According to MS-PBEl, NbSi5C6 (P3m1, trigonal) has a theoretical energy band gap of 0.0 eV.
At the B1WC level, InZnCsBr6 (P312, trigonal) shows a theoretical energy band gap of 3.9 eV.
At the HSE06 level, YLiSTe (R-3m) shows a theoretical energy band gap of 2.8 eV.
At the HSE06 level, Al6PAs5 (C222, orthorhombic) (+1.5% biaxial strain in (001), no Poisson relaxation) shows a theoretical energy band gap of 2.1 eV.
According to vdW-DF-cx, CdSe (Fm-3m) (+2.4% biaxial strain in the (110) plane, other dimensions held) has a theoretical energy band gap of 0.0 eV. In experiments on unstrained CdSe (phase not stated), the band gap is 1.74 eV (bulk material).
At the HSE06 level, PdBa2 (I4/mmm, tetragonal) (constrained to the Sr2Pd lattice) shows a theoretical energy band gap of 0.0 eV.
According to r2SCAN, FeCrV2 (C2, monoclinic) has a theoretical energy band gap of 0.0 eV.
According to SCAN, Zn2CdMg (I4/mmm, tetragonal) has a theoretical energy band gap of 0.0 eV.
At the BLYP level, AlNbO4 (F-43m) shows a theoretical energy band gap of 4.7 eV.
At the HSE06 level, HgCdSr4As4 (Cm, monoclinic) shows a theoretical energy band gap of 0.9 eV.
At the evGW0@r2SCAN level, Zn3MgS4 (P-4m2, tetragonal) (constrained to the CdZn3S4 lattice) shows a theoretical energy band gap of 3.9 eV. In experiments on Zn0.75Mg0.25S (alloy, P63mc), the band gap is 3.95 eV (film, 300 K, optical transmission).
At the HISS level, Al3Ga2Sb5 (I-4m2, tetragonal) shows a theoretical energy band gap of 1.7 eV.
At the HSE06 level, Sn3InAg4Sb4 (Pm, monoclinic) shows a theoretical energy band gap of 0.0 eV.
According to optB88-vdW, PbBaI (R-3m, rhombohedral) (uniaxial strain ε = +3% along [11-20]) has a theoretical energy band gap of 0.0 eV.
At the HSE06 level, Al3CuIr4 (P4/mmm, tetragonal) shows a theoretical energy band gap of 0.0 eV.
According to HSE12, CdAg2SiTe4 (I-42m, tetragonal) (constrained to the Ag2CdGeTe4 lattice) has a theoretical energy band gap of 1.3 eV.